First-principles data

| crystal | space group | system | method | result | experiment |
|---|---|---|---|---|---|
| ordered Mg$_{0.75}$Cd$_{0.25}$Se | P$\bar{4}$3m, no. 215 | - | EV93 | computed widest DOS gap near the Fermi level E$_F$ 2.756 eV; computed gap between the highest occupied and lowest unoccupied levels 2.756 eV | - |
| ordered Cd$_{0.375}$Zn$_{0.625}$Se | Pmm2, no. 25 | neutral vacancy on the Cd sublattice (V$_{\mathrm{Cd}}$) (site 1 of 3), 32-site supercell | r2SCAN+D3(BJ) | computed widest DOS gap near the Fermi level E$_F$ 1.389 eV; computed gap between the highest occupied and lowest unoccupied levels 0.000 eV | - |
| Mg$_2$BaP$_2$ | I4/mmm, no. 139 | neutral antisite Mg on the P sublattice (Mg$_{\mathrm{P}}$), 45-site supercell | r2SCAN+SOC | computed widest DOS gap near the Fermi level E$_F$ 0.866 eV; computed gap between the highest occupied and lowest unoccupied levels 0.000 eV | - |
| ZnSr$_2$NSb | P2$_1$/m, no. 11 | - | r2SCANh | computed widest DOS gap near the Fermi level E$_F$ 1.187 eV; computed gap between the highest occupied and lowest unoccupied levels 1.187 eV | - |
| AlN | P4$_2$/mnm, no. 136 | Ga atom occupying an Al lattice site (Ga$_{\mathrm{Al}}$), site fraction 1/32 | HSE06 | computed widest DOS gap near the Fermi level E$_F$ 5.143 eV; computed gap between the highest occupied and lowest unoccupied levels 5.143 eV | undoped AlN (P63mc): band gap 6.23 eV (300 K) |
| rorisite (CaFCl) | - | neutral vacancy on the Cl sublattice (V$_{\mathrm{Cl}}$), +1.2% biaxial strain in the (001) plane, 24-atom supercell | GW (G0W0 from r2SCAN) | computed widest DOS gap near the Fermi level E$_F$ 4.925 eV; computed gap between the highest occupied and lowest unoccupied levels 2.134 eV | - |
| MgZnO2 | P3m1 | neutral O vacancy (site 6 of 6), 36-atom cell | LDA | computed widest DOS gap near the Fermi level E$_F$ 1.285 eV; computed gap between the highest occupied and lowest unoccupied levels 1.285 eV | MgZnO2 (alloy, P63mc): band gap 4.5 eV (film) |
| SnPb$_3$S$_4$ | P$\bar{1}$, no. 2 | neutral antisite S on the Sn sublattice (S$_{\mathrm{Sn}}$), 32-site supercell | PBEsol | computed widest DOS gap near the Fermi level E$_F$ 0.263 eV; computed gap between the highest occupied and lowest unoccupied levels 0.263 eV | - |
| AlGaCu$_2$Te$_4$ | I$\bar{4}$, no. 82 | - | rev-vdW-DF2 | computed widest DOS gap near the Fermi level E$_F$ 0.563 eV; computed gap between the highest occupied and lowest unoccupied levels 0.563 eV | AlGaCu2Te4 (alloy, I-42d): band gap 1.42 eV (nanostructure) |
| Eu$_2$H$_3$Cl | P$\bar{3}$m1, no. 164 | neutral vacancy on the Eu sublattice (V$_{\mathrm{Eu}}$), 24-site supercell | HSE06 | computed widest DOS gap near the Fermi level E$_F$ 0.505 eV; computed gap between the highest occupied and lowest unoccupied levels 0.000 eV; net spin magnetic moment per cell 47 μB; largest local magnetic moment (spin contribution) 6.572 μB | - |
| La2Cl5At | Pm | neutral Cl vacancy (site 1 of 5), 32-atom cell | DD-RSH-CAM | computed widest DOS gap near the Fermi level E$_F$ 3.056 eV; computed gap between the highest occupied and lowest unoccupied levels 1.864 eV; net spin magnetic moment per cell 1 μB; largest local magnetic moment (spin contribution) 0.151 μB | - |
| Hf2ZrTi2S10 | P3m1 | In substituting for Ti (site 1 of 2), 1 in 6 | r2SCAN+rVV10 | computed widest DOS gap near the Fermi level E$_F$ 0.271 eV; computed gap between the highest occupied and lowest unoccupied levels 0.000 eV | - |
| high-pressure clinoenstatite (MgSiO3) | C2/c | - | LDA | computed widest DOS gap near the Fermi level E$_F$ 4.732 eV; computed gap between the highest occupied and lowest unoccupied levels 4.732 eV | MgSiO3 (enstatite, Pbca): band gap 8.8 eV (300 K, normal-incidence specular reflectance) |
| TiInNaF$_6$ | P312, no. 149 | Cl atom occupying a F lattice site (Cl$_{\mathrm{F}}$), site fraction 1/18 | r2SCAN+rVV10 | computed widest DOS gap near the Fermi level E$_F$ 2.056 eV; computed gap between the highest occupied and lowest unoccupied levels 2.056 eV | - |
| PtSn$_2$Se$_6$ | P$\bar{3}$1m, no. 162 | Sb atom occupying a Se lattice site (Sb$_{\mathrm{Se}}$), site fraction 1/18 | LDA | computed widest DOS gap near the Fermi level E$_F$ 0.255 eV; computed gap between the highest occupied and lowest unoccupied levels 0.000 eV | - |
| hexagonal GaInO$_3$ | P6$_3$/mmc, no. 194 | Ca atom occupying an In lattice site (Ca$_{\mathrm{In}}$), site fraction 1/6 | r2SCAN | computed widest DOS gap near the Fermi level E$_F$ 2.270 eV; computed gap between the highest occupied and lowest unoccupied levels 0.000 eV | undoped GaInO3 (β-Ga2O3 type, C2/m): band gap 3.3 eV (approximate) |
| ordered In$_{0.6}$Al$_{0.4}$N | Imm2, no. 44 | neutral vacancy on the In sublattice (V$_{\mathrm{In}}$) (site 2 of 2), 30-site supercell | HSE12 | computed widest DOS gap near the Fermi level E$_F$ 1.596 eV; computed gap between the highest occupied and lowest unoccupied levels 1.596 eV; net spin magnetic moment per cell 3 μB; largest local magnetic moment (spin contribution) 0.754 μB | In0.6Al0.4N (alloy, P63mc): optical gap 2.3 eV (film, 298 K, apparent gap, high residual carrier concentration, optical transmittance) |
| ordered In$_{0.5}$Al$_{0.5}$S | Pnma, no. 62 | neutral vacancy on the S sublattice (V$_{\mathrm{S}}$) (3-fold site), 32-site supercell | LDA | computed widest DOS gap near the Fermi level E$_F$ 0.339 eV; computed gap between the highest occupied and lowest unoccupied levels 0.339 eV | - |
| CoThSb | F$\bar{4}$3m, no. 216 | Ni atom occupying a Co lattice site (Ni$_{\mathrm{Co}}$), site fraction 1/8 | HSE06 | computed widest DOS gap near the Fermi level E$_F$ 0.996 eV; computed gap between the highest occupied and lowest unoccupied levels 0.000 eV | - |
| PtRb$_2$Br$_2$I$_4$ | I4/mmm, no. 139 | Cl atom occupying a Br lattice site (Cl$_{\mathrm{Br}}$), site fraction 1/8 | r2SCAN | computed widest DOS gap near the Fermi level E$_F$ 0.609 eV; computed gap between the highest occupied and lowest unoccupied levels 0.609 eV | - |
| V$_2$O$_5$ | Cc, no. 9 | neutral vacancy on the O sublattice (v$_{\mathrm{O}}$) (site 5 of 5), 28-site supercell | r2SCAN | computed widest DOS gap near the Fermi level E$_F$ 1.361 eV; computed gap between the highest occupied and lowest unoccupied levels 0.246 eV | undoped V2O5 (Pmmn): band gap 2.1 eV |
| In$_8$Te$_4$Se$_3$S | P3m1, no. 156 | neutral antisite Se on the Te sublattice (Se$_{\mathrm{Te}}$) (site 4 of 4), 48-site supercell | HSE06+D3(BJ) | computed widest DOS gap near the Fermi level E$_F$ 0.440 eV; computed gap between the highest occupied and lowest unoccupied levels 0.440 eV | - |
| MnLiCs$_2$O$_4$ | Cmc2$_1$, no. 36 | - | HSE06 | computed widest DOS gap near the Fermi level E$_F$ 3.690 eV; computed gap between the highest occupied and lowest unoccupied levels 3.690 eV; largest local magnetic moment (spin contribution) 1.634 μB | - |
| PdBaAsO$_5$ | C2/c, no. 15 | Sb atom occupying an As lattice site (Sb$_{\mathrm{As}}$), site fraction 1/4 | HSE06 | computed widest DOS gap near the Fermi level E$_F$ 1.633 eV; computed gap between the highest occupied and lowest unoccupied levels 0.137 eV | - |